Crystal; Space group; Case; Theory; Remark; Volume [Å³/atom]; observed
V5Ru2Fe; I4/mmm; +1% uniaxial strain along [001]; GGA-PBEsol; -; 12.6; -
orthorhombic Zr₂Co₂Ni; Immm, No. 71; +0.8% biaxial strain parallel to (001); r²SCAN; -; 15.0; -
tetragonal Ti₄CoCu₈Al₃; P4/mmm, No. 123; +0.8% biaxial strain parallel to (001); EAM (force field); doubtful: it relaxed to a cell whose proportions differ from the given one's by over 8%; 14.3; -
wolframite-type MgWO₄; -; +1% biaxial strain parallel to (001); GGA-PBEsol; -; 11.1; unstrained MgWO4 (P2/c): volume 11.00 Å³/atom (diffraction)
hexagonal LiZrPd₂; P6₃/mmc, No. 194; -; GGA-PBEsol; -; 16.2; -
hexagonal NiZn₂In; P6₃/mmc, No. 194; -; PET-OMat-S (machine-learned potential); -; 16.1; -
Y3Sc2SiTe5; C2/m; +1.6% biaxial strain in the (010) plane; PET-OMat-S (machine-learned potential); -; 30.4; -
orthorhombic VFe₂C; Pna2₁, No. 33; uniaxially strained by -0.75% along [100]; r²SCAN; doubtful; 10.0; -
tetragonal V₅S₂; I4/mmm, No. 139; -; HSE06+D3(BJ); -; 12.6; -
cubic Cu₇Sn; Fm3̄m, No. 225; -; GFN1-xTB (tight binding); -; 14.0; -
tetragonal W₆PtRh; P4/mmm, No. 123; uniaxially strained by +1% along [001]; r²SCAN; -; 15.6; -
trigonal Hg₅ZnSe₅Te; P3, No. 143; +3% biaxial strain parallel to (0001); PET-MAD-S 1.6 (machine-learned potential); -; 30.5; -